Co1 Fe1 Ni4 Pt2 (space group Pmmm, no. 47) by LDA -> volume 11.5 Å³/atom
Al5PAs4 (space group R3m) by PBEsol -> static dielectric constant 11.3
Cu1 Ga1 O2 (space group R3m, no. 160) by PBE -> formation energy -1.06 eV/atom
Ge2 Hf1 Mo1 (space group Immm, no. 71) by WC -> density of states within about 0.4 eV of the Fermi level 0.517 states/eV per atom
Ag3As (space group P63cm), +4.5% biaxial strain in the (0001) plane, other dimensions held by PBEsol -> density of states within about 0.4 eV of the Fermi level 0.240 states/eV per atom, energy relative to the unstrained cell 40.74 meV/atom, mean in-plane stress, positive in tension 7.154 GPa
wurtzite GaN (space group P63mc) by SevenNet-l3i5 (machine-learned potential) -> shear modulus (Hill average) 94.85 GPa, Young's modulus (Hill average) 241.0 GPa, elastic constant C11 313.9 GPa, elastic constant C12 129.0 GPa, elastic constant C13 86.70 GPa, elastic constant C33 343.3 GPa [measured: shear modulus 121 GPa (hexagonal, Voigt average of measured single-crystal stiffnesses), Young's modulus 295 GPa (nanoindentation), C11 390 GPa (single crystal, 300 K), C12 143 GPa (wurtzite), C13 106 GPa (wurtzite, single crystal, bulk), C33 398 GPa (single crystal, 300 K)]
ordered Zr0.25Ti0.75O2 (space group P-4m2, no. 115), -2.4% biaxial strain in the (110) plane by r2SCAN -> calculated smallest direct gap 2.588 eV
Gd10 Os3 Ru3 Zn4 (space group R3, no. 146) by PBE+U -> magnetic moment 3.58 μB/atom
Sn1 Te6 Ti1 W1 (space group Cm, no. 8) by r2SCAN -> density of states within about 0.2 eV of the Fermi level 0.442 states/eV per atom
Pt1 Si1 (space group P213, no. 198) by SCAN -> volume 14.6 Å³/atom [measured: Pt1 Si1 (Pnma): volume 14.95 Å³/atom (diffraction)]
As1 B2 Sb1 (space group R3m, no. 160), +2% uniaxial strain along [0001] by PBEsol -> calculated band gap 0.54 eV
Zn5S3Se2 (space group R3m), +1% uniaxial strain along [1-100] by PET-MAD-S 1.6 (machine-learned potential) -> volume 20.9 Å³/atom
ordered Sb2Se0.5Te2.5 (space group C2/m, no. 12), -1% uniaxial strain along [100] by LDA -> energy relative to the unstrained cell 0.399 meV/atom, uniaxial stress, positive in tension -0.411 GPa
O6 Sc1 Sr2 Ta1 (space group P4/mmm, no. 123), +5.4% shear strain between [110] and [001] by PBEsol (remark: doubtful) -> hole mass (harmonic mean over directions) 1.450 m_e
Cl1 La1 O1 (space group P4/nmm, no. 129) by PBE (remark: doubtful: it includes the strain energy of another functional's geometry) -> formation energy -3.17 eV/atom [measured: formation enthalpy -1005 kJ/mol (powder, 298 K, LaCl3 hydrolysis equilibrium with La solution calorimetry)]
cubic SrRuO3 (space group Pm-3m, no. 221) by PBEsol -> density 6.572 g/cm³, mean distance to the nearest neighbour 2.117 Å, lattice constant a 3.911 Å, mean distance from the Ru site to its 6 nearest neighbours 1.955 Å [measured: SrRuO3 (orthorhombic, Pnma): density 6.484 g/cm³]